Simulation summary

When Hf2CAs (R-3m) is calculated with DFT-PBE, the theoretical band gap is 0.00 eV.

We ran DFT (LDA) on MnSb₂F₁₂ (P1̄, triclinic) and found that its theoretical band gap is 1.34 eV.

We ran DFT-r2SCAN on Mn₂La₂O₃Se₂ (I4/mmm, tetragonal) (-3% uniaxial strain along [100]) and found that its theoretical band gap is 1.21 eV. Experiment gives unstrained Mn2La2O3Se2 (I4/mmm) an optical gap of 1.38 eV (powder, absorption onset).

When antifluorite K2Se (Fm-3m) is calculated with PBEsol0, the theoretical band gap is 3.83 eV.

We ran DFT (LDA) on Au2Ga2Se3Te (P3m1) and found that its theoretical band gap is 0.00 eV.

When Pb2SnI6 (P3m1) (+4.5% biaxial strain in the (0001) plane, other dimensions held) is calculated with DFT (LDA), the theoretical band gap is 1.74 eV.

When Ba3Sc2O6 (I4/mmm) (on the lattice of Ba3In2O6) is calculated with rSCAN, the theoretical band gap is 2.34 eV.

We ran HSE06@PBE on chalcopyrite AgAlSe2 (I-42d) (+3% biaxial strain in the (110) plane) and found that its theoretical band gap is 2.00 eV. As measured, unstrained AgAlSe2 (I-42d) has a band gap of 2.55 eV.

We ran LDA (VWN) on ZB InAs and found that its theoretical band gap is 0.00 eV. Experimentally, it has a band gap of 0.35 eV (cubic, 293 K).

When Al₆PAs₃Sb₂ (P3m1, trigonal) (at 6 GPa) is calculated with DFT-r2SCAN, the theoretical band gap is 0.81 eV.

We ran HSE06@PBE on MgSn₂Se₃ (P4/nmm, tetragonal) and found that its theoretical band gap is 0.38 eV.

When P4Te3 (R-3m) is calculated with r2SCAN+rVV10, the theoretical band gap is 0.00 eV.